DFT results

DFT-r2SCAN run on hashemite (CrBaO4) finished: calculated Eg = 3.24 eV; vs expt.: band gap 2.63 eV (powder, UV-visible diffuse reflectance)
DFT-r2SCAN run on IrPr2LiO6 in P2_1/c, monoclinic (remark: 4f levels left out) finished: calculated Eg = 0.35 eV
r2SCAN+rVV10 run on Al2CaBa2P4 in C2/m, monoclinic finished: calculated Eg = 0.67 eV
DFT-r2SCAN run on AuLa2P2O in C2/m, monoclinic finished: calculated Eg = 0.00 eV
DFT-r2SCAN run on Cu2BaF8 in C2, monoclinic finished: calculated Eg = 1.26 eV
DFT-r2SCAN run on CuSr2Ge2O7 in P-42_1m, tetragonal finished: calculated Eg = 1.17 eV
r2SCAN+rVV10 run on Cd2MgSe3 in Imm2, orthorhombic finished: calculated Eg = 1.69 eV
DFT-r2SCAN run on Ag2CaO4 in I4_1/a, tetragonal finished: calculated Eg = 1.33 eV